Computed values

With PET-OMat-S (machine-learned potential), we obtain for GaAl2BP4 (Pm) a volume of 18.4 Å³/atom. Calculations on TiGeAs2O (P21) with MACE-MPA-0 (machine-learned potential) (remark: doubtful: it relaxed to a cell whose proportions differ from the given one's by over 8%) yield a volume of 22.8 Å³/atom. Calculations on rocksalt AlN with r2SCAN yield a volume of 8.2 Å³/atom. As measured, AlN (P63mc) has a volume of 10.43 Å³/atom (diffraction). Calculations on IrRu3 intermetallic (Imm2, No. 44) with PET-OMAD-S (machine-learned potential) yield a volume of 13.5 Å³/atom. Calculations on Ca2SnPBr3 (P4/mmm) with PBEsol yield a volume of 28.6 Å³/atom. Calculations on Pt7Au (Fm-3m) with SevenNet-l3i5 (machine-learned potential) yield a volume of 16.0 Å³/atom. Calculations on the aluminum indium nitride Al7InN8 (P3m1, No. 156) with PBEsol yield a volume of 11.0 Å³/atom. Calculations on Sn4Se7S (R3m, No. 160) with PBE yield a volume of 27.7 Å³/atom. With SevenNet-l3i5 (machine-learned potential), we obtain for Ga5N2PAs2 (Cm, No. 8) a volume of 17.5 Å³/atom. With PBEsol, we obtain for tetragonal TlSe a volume of 27.6 Å³/atom. In experiments on it, the volume is 28.02 Å³/atom (diffraction). Calculations on Al3NP2 (Pm) with PBEsol yield a volume of 16.4 Å³/atom. Calculations on the strontium titanium tin oxide Sr2TiSnO6 (Fm-3m, No. 225) with rigid-ion Morse (force field) yield a volume of 12.7 Å³/atom. With r2SCAN, we obtain for the cadmium zinc telluride Cd3ZnTe4 (P-43m, No. 215) a volume of 33.2 Å³/atom. With PBEsol, we obtain for Al2PN (P-4m2, No. 115) a volume of 14.8 Å³/atom. Calculations on Ag2PdSn intermetallic (Pmmn, No. 59) with r2SCAN yield a volume of 17.7 Å³/atom. With PBEsol, we obtain for the indium aluminum gallium nitride In3Al2GaN6 (P31m, No. 157) a volume of 13.1 Å³/atom.